Simulation summary

crystal; space group; system; functional; remark; result; experiment
lanthanum arsenide; F-43m, cubic; -; PBEsol; -; "VRH shear modulus G 2.41 GPa; VRH Young's modulus 7.09 GPa; total energy with respect to the NaCl-type structure 570.5 meV/atom"; -
Zn3Ni; Pm-3m, cubic; -; PET-OMat-S (machine-learned potential); -; B0 111 GPa; -
beta-tetraphosphorus pentasulfide; -; uniaxial strain ∥ [001]: -0.75%; r2SCAN+D3(BJ); -; calculated energy band gap 2.5 eV; -
silica; C2, monoclinic; -0.75% (001) biaxial strain; HSE06@PBE; -; calculated energy band gap 7.5 eV; unstrained SiO2 (hexagonal, P3121): band gap 8.9 eV (direct)
GeS; P63/mmc; -; rVV10; -; "N(E) within ~0.4 eV of EF 0.104 states/eV per atom; total energy with respect to the NaCl-type structure 84.37 meV/atom"; -
Pd2RuV3As3; Cm, monoclinic; -; PBE; -; heat of formation -0.3 eV per atom; -
SnPd2Ge; Pmn21, orthorhombic; under uniaxial strain of -3% in the [100] direction, other dimensions fixed; LDA; -; "N(E) within ~0.2 eV of EF 0.225 states/eV per atom; ΔE vs. the undeformed cell 8.771 meV/atom; σ (uniaxial, tension positive) -5.281 GPa"; -
CdAl13Co2; Amm2, orthorhombic; -; RPBE; -; calculated energy band gap 0.0 eV; -
Ru2W; P-3m1, trigonal; same cell size and shape as WMo2; LDA; -; lowest optical phonon frequency at Γ (imaginary shown as negative) -86.96 1/cm; -
silver orthovanadate; C2/c, monoclinic; +3% (001) biaxial strain, out-of-plane dimension fixed; r2SCAN; doubtful; electron effective mass m* 2.16 m_0; -
AlGaMn2; Pmmm, orthorhombic; NM calculation; PBE; -; "lattice parameter a 2.939 Å; lattice parameter b 2.939 Å; density 6.868 g cm⁻³; avg. NN distance rNN 2.524 Å"; -
AlPrGe; I41md, tetragonal; -; PBE; -; net magnetic moment μ 0.7 μB per atom; net moment 0.767 μB/atom (along c, at a low temperature, from the magnetisation, on a single crystal)
HgCd2MgSe4; Pmm2, orthorhombic; uniaxial strain ∥ [010]: -1.5%; MACE-MPA-0 (machine-learned potential); -; "ΔE vs. the undeformed cell 0.845 meV/atom; σ (uniaxial, tension positive) -0.611 GPa"; -
Co4GeSi3; Pm; -; revPBE; -; heat of formation -0.4 eV per atom; -
Ge3Si5; Amm2; +3% biaxial strain in the (001) plane; GFN1-xTB (tight binding); -; mean atomic volume 24 Å³/atom; -
CdAl2; I4/mmm, tetragonal; -; rev-vdW-DF2; -; mean atomic volume 19 Å³/atom; -
Sn2Pt; I4/mmm, tetragonal; -; PBEsol; -; "N(E) within ~0.2 eV of EF 0.529 states/eV per atom; average vF 8.508 10⁵ m/s"; -
Ti2W; I4/mmm, tetragonal; -; TPSS; -; calculated energy band gap 0.0 eV; -
ideal β-cristobalite germanium dioxide; -; -; PBEsol; -; electron effective mass m* 0.33 m_0; -
Lu2GdSmS6; P21/m, monoclinic; -; PBE+U; -; mean atomic volume 23 Å³/atom; -
W3Ti2; C2/m, monoclinic; -; PBE; -; mean atomic volume 16 Å³/atom; -
titanium dioxide; P42/nmc, tetragonal; at p = 4 GPa; CHGNet 0.3.0 (machine-learned potential); -; mean atomic volume 10 Å³/atom; TiO2 (P42/mnm) at ambient pressure: volume 10.40 Å³/atom (diffraction)
moissanite-6H (silicon carbide); -; +2% (0001) biaxial strain; PBEsol; doubtful; ΔE vs. the undeformed cell 14.63 meV/atom; -
Cr2Mo4CN5; P3m1, trigonal; -3.6% (0001) biaxial strain, out-of-plane dimension fixed; PBEsol; -; "avg. NN distance rNN 2.055 Å; shortest Cr nearest-neighbour distance 1.972 Å; maximum first-shell Cr–neighbour separation r_max 1.999 Å"; -